{"formula": "gray As", "sg": "R-3m", "xc": "HSE06+D3", "atomic volume [A^3/atom]": 20.1, "observed": "volume 21.33 Å³/atom (78 K, diffraction)"}
{"formula": "KCN", "sg": "Pmmn", "xc": "vdW-DF-cx", "bulk elastic modulus [GPa]": 16, "observed": "KCN (NaCl type, Fm-3m): bulk modulus 14.3 GPa"}
{"formula": "matlockite-type barium chloride fluoride", "xc": "rVV10", "atomic volume [A^3/atom]": 23.4, "observed": "volume 23.25 Å³/atom (diffraction)"}
{"formula": "Bi2Mg2Ca", "sg": "P-3m1", "case": "geometry: r2SCAN-rVV10", "xc": "r2SCAN0", "calculated minimum direct band gap [eV]": 2.03}
{"formula": "K2Mn(SO4)2·2H2O", "sg": "P-1", "xc": "r2SCAN meta-GGA", "E_f [eV per atom]": -1.64, "observed": "K2Mn(SO4)2(H2O)2 (phase not stated): formation enthalpy -743.7 kcal/mol, or -1.697 eV/atom (298 K)"}
{"formula": "CuP2", "sg": "P21/c", "case": "on the r2SCAN structure", "xc": "PBE0", "calculated minimum direct band gap [eV]": 2.21}
{"formula": "rock-salt lead telluride", "sg": "Fm-3m", "xc": "vdW-DF-cx", "shear modulus (isotropic average) [GPa]": 26.5, "effective isotropic Young modulus Y [GPa]": 66.3, "isotropic Poisson's ratio": 0.249, "single-crystal elastic constant C11 [GPa]": 126, "single-crystal elastic constant C12 [GPa]": 3.1, "single-crystal elastic constant C13 [GPa]": 3.1, "observed": "shear modulus 21.1 GPa (300 K, from measured sound speeds, ultrasonic pulse-echo), Young's modulus 58 GPa, Poisson's ratio 0.27 (cubic, polycrystal, 293 K), C11 107 GPa (rocksalt), C12 7.7 GPa (altaite, 298 K)"}
{"formula": "TbRbSe2", "sg": "R-3m", "xc": "DFT (PBE)", "atomic volume [A^3/atom]": 31.4, "observed": "volume 30.37 Å³/atom (153 K, diffraction)"}
{"formula": "W2BiEuO9", "sg": "Pnma", "xc": "revPBE+D3", "spin moment at the Eu site [Bohr magnetons]": 5.96}
{"formula": "skutterudite Os4CeP12", "xc": "rev-vdW-DF2", "E_f [eV per atom]": -0.65}
{"formula": "LGSe (LiGaSe2)", "sg": "Pna21", "xc": "PBE0", "a [angstrom]": 6.884, "b lattice parameter [angstrom]": 8.279, "lattice parameter c [angstrom]": 6.588, "observed": "a = 6.832, b = 8.237, c = 6.535 Å (diffraction, on the paper's own axes)"}
{"formula": "ferroelectric lithium tantalate", "sg": "R3c", "xc": "revPBE", "a [angstrom]": 5.239, "lattice parameter c [angstrom]": 14.010, "observed": "a = 5.154, c = 13.783 Å (single crystal)"}
{"formula": "eulytite-type bismuth germanate", "case": "based on the r2SCAN crystal structure", "xc": "r2SCANh", "calculated minimum direct band gap [eV]": 4.94, "observed": "band gap 4.1 eV (eulytite, 298 K, approximate value)"}
{"formula": "spinel zinc thiochromite", "xc": "vdW-DF-cx", "bulk elastic modulus [GPa]": 94, "observed": "bulk modulus 96 GPa (300 K, synchrotron powder XRD in a diamond anvil cell with helium)"}
{"formula": "VMgLiO4", "sg": "Cmcm", "xc": "DFT-LDA", "calculated minimum direct band gap [eV]": 3.58, "observed": "band gap 3.43 eV (powder, UV-Vis diffuse reflectance)"}
{"formula": "aragonite calcium carbonate", "case": "geometry: r2SCAN-rVV10", "xc": "r2SCAN meta-GGA", "high-frequency dielectric constant ε∞": 2.78, "observed": "CaCO3 (calcite, R-3c): electronic permittivity 2.683 (in the basal plane, extrapolated from visible refractive index, refractive index dispersion)"}